First-principles data

Compound, Symmetry, Case, Functional, Remark, Result, observed
AlBi3Sc2, "P-6m2, no. 187", -, vdW-DF-cx, -, density of states within about 0.2 eV of the Fermi level 0.327 states/eV per atom, -
AgCu2In, "R-3m, no. 166", at 4.5 GPa, SevenNet-l3i5 (machine-learned potential), -, volume 15.4 Å³ per atom, -
Li2MnO2, Immm, -, BLYP, not the ground state, magnetic moment 0.60 μB per atom, -
ordered Sn0.5Ge0.5Se2, "P2/m, no. 10", -1.5% biaxial strain in the (100) plane, DFT-LDA, doubtful, density of states within about 0.2 eV of the Fermi level 0.192 states/eV per atom; energy relative to the unstrained cell 3.433 meV/atom, -
SnO2, P42/nmc, on the lattice of ZrO2, DFT (PBEsol), -, elastic constant C11 297.3 GPa; elastic constant C12 258.5 GPa; elastic constant C13 85.82 GPa; elastic constant C33 301.7 GPa; elastic constant C44 -5.45 GPa, -
rutile germania, "P42/mnm, no. 136", at 5 GPa, DFT (PBE), without LO-TO splitting, highest zone-center phonon 816 cm⁻¹, "GeO2 (rutile-type, P42/mnm) at ambient pressure: highest zone-centre phonon 873 cm⁻¹ (300 K, micro-Raman spectroscopy)"
spinel silicon nitride, -, -, HSE06 hybrid DFT, -, calculated smallest direct gap 4.705 eV, "band gap 4.8 eV (cubic spinel, powder, soft X-ray absorption and emission spectroscopy)"
ordered SnS1.4Se0.6, "P3m1, no. 156", -, BLYP, -, electron effective mass 0.37 electron masses, -
CaMnZn, "P4/nmm, no. 129", -, DFT-LDA, -, lowest optical phonon at the zone centre (negative if imaginary) 107.8 cm⁻¹, -
Li2AuAgCd4, R3m, -, PET-OMAD-S (machine-learned potential), -, lowest optical phonon at the zone centre (negative if imaginary) 46.60 cm⁻¹, -
BNb4PTe2, "P-3m1, no. 164", -, DFT (PBEsol), -, density of states within about 0.2 eV of the Fermi level 0.575 states/eV per atom, -
ordered CdSe0.5Te0.5, "P3m1, no. 156", +0.75% biaxial strain in the (0001) plane, HSE06@PBE, -, calculated smallest direct gap 0.864 eV, -
ZrS2 (zirconium disulfide), -, "sheet, +0.75% uniaxial strain along a shortest lattice vector", WC, -, calculated band gap 1.00 eV, -
Al2GaN5Sc2, "C2/m, no. 12", on the lattice of Sc2InAl2N5, DFT (PBE), -, mean distance to the nearest neighbour 2.110 Å; mean distance from the Ga site to its 6 nearest neighbours 2.216 Å, -
B2HfV, "Pmn21, no. 31", +2.25% shear strain between [001] and [010], DFT (PBEsol), -, density of states within about 0.2 eV of the Fermi level 0.413 states/eV per atom; energy relative to the unstrained cell 3.204 meV/atom; shear stress 4.246 GPa, -
In3GaAs2Sb2, R3m, +0.5% uniaxial strain along [11-20], vdW-DF-cx, -, volume 30.9 Å³ per atom, -
α-NaOH, Cmcm, -, GW (G₀W₀@PBE), -, calculated band gap 6.01 eV, -
NbMoC2, Pmm2, -0.5% biaxial strain in the (001) plane, r2SCAN meta-GGA, -, volume 10.9 Å³ per atom, -
BaHfMgO6Ti, "F-43m, no. 216", -, DFT (PBEsol), -, electron effective mass 0.34 electron masses, -
Ga6S3Se2Te, -, "sheet, +1.6% uniaxial strain along a shortest lattice vector, other dimensions held", r²SCAN+D3(BJ), doubtful, electron affinity 4.09 eV, -
MoReS2Se2, P-6m2, +1.6% biaxial strain in the (0001) plane, r2SCAN meta-GGA, -, density of states within about 0.2 eV of the Fermi level 0.467 states/eV per atom, -
Co2Fe2Ni, "I4mm, no. 107", -, DFT-LDA, -, spin polarisation near the Fermi level 9.55 %; largest spin moment on one atom 1.742 μB, -
Cu2O4Pt, "I41/a, no. 88", -, DFT (PBEsol), -, density 8.604 g/cm³; mean distance to the nearest neighbour 1.883 Å; lattice constant a 5.338 Å; lattice constant c 10.46 Å; mean distance from the Pt site to its 4 nearest neighbours 1.949 Å, -
Mn7FeNi8, Fmmm, "+1% uniaxial strain along [100], other dimensions held", DFT (PBE), -, mean distance to the nearest neighbour 2.518 Å; shortest distance from Ni to its first shell of neighbours 2.508 Å; longest distance from Ni to its first shell of neighbours 3.090 Å, -
Ir4SiGe3, Pm, -, r2SCAN meta-GGA, -, density 13.77 g/cm³; mean distance to the nearest neighbour 2.457 Å; lattice constant a 5.579 Å; lattice constant b 3.487 Å; lattice constant c 6.289 Å; β of the conventional cell 90.06 °, -
karrooite (magnesium dititanate), -, -2% biaxial strain in the (100) plane, DFT (PBEsol), -, "energy relative to the unstrained cell 7.569 meV/atom; mean in-plane stress, positive in tension -5.396 GPa", -
Al2GaInN4, "I-4, no. 82", +1.2% uniaxial strain along [100], r²SCAN+D3(BJ)-ATM, -, static dielectric constant 9.5, -
AlMo2W, "Ama2, no. 40", +2.4% uniaxial strain along [001], MACE-MPA-0 (machine-learned potential), -, volume 15.5 Å³ per atom, -
WS2 (tungsten disulfide), "P63/mmc, no. 194", +4.5% uniaxial strain along [1-100], DFT-LDA, -, calculated band gap 0.77 eV, unstrained WS2 (P63/mmc): band gap 1.38 eV
FeNiV6, "Pm-3, no. 200", -, DFT (PBEsol), -, density of states within about 0.2 eV of the Fermi level 0.843 states/eV per atom, -
3R-molybdenum diselenide, "R3m, no. 160", -, GLLB-SC, -, calculated band gap 1.38 eV, "MoSe2 (3-layer polytype, R3m): optical gap 1.4 eV (nanostructure, 2 layers, 4 K, photoluminescence)"
4H-silicon carbide, -, -1% uniaxial strain along [11-20], HSE03, -, calculated smallest direct gap 4.102 eV, "unstrained SiC (3C, F-43m): smallest direct gap 6.0 eV (298 K)"